We ran PBEsol on LiYF4 [I41/a] and found that its calculated band-gap energy is 8.0 eV. Experiment gives it an optical gap of 10.7 eV (single crystal, reflection spectra).

When ThSi2-type barium digermanide is calculated with r2SCAN+rVV10, the calculated band-gap energy is 0.0 eV. Experiment gives BaGe2 (orthorhombic, Pnma) a band gap of 1.0 eV.

We ran HSE06 on the strontium magnesium tin selenide SrMgSnSe4 [Fdd2] and found that its calculated band-gap energy is 2.9 eV. In experiments on SrMgSnSe4 (orthorhombic), the band gap is 1.8 eV.

We ran QSGW on indium monoiodide (InI) [Cmcm] (geometry from r2SCAN plus rVV10 nonlocal correlation) and found that its calculated band-gap energy is 2.2 eV.

We ran HSE06+D3 on sodium indate (NaInO2) [R-3m] and found that its calculated band-gap energy is 3.8 eV. In experiments on it, the band gap is 3.9 eV (powder).

When thallium bismuth disulfide (TlBiS2) [R-3m] (geometry from r2SCAN plus rVV10 nonlocal correlation) is calculated with r2SCAN0, the calculated band-gap energy is 1.6 eV. In the lab, it shows a band gap of 0.4 eV.

We ran r²SCAN on La2ZrS5 [Pnma] and found that its calculated band-gap energy is 1.4 eV.

When antiferroelectric orthorhombic lead hafnium oxide is calculated with HSE06+D3, the calculated band-gap energy is 3.8 eV. Experiment gives PbHfO3 (Pbam) a band gap of 3.4 eV (perovskite, optical measurement).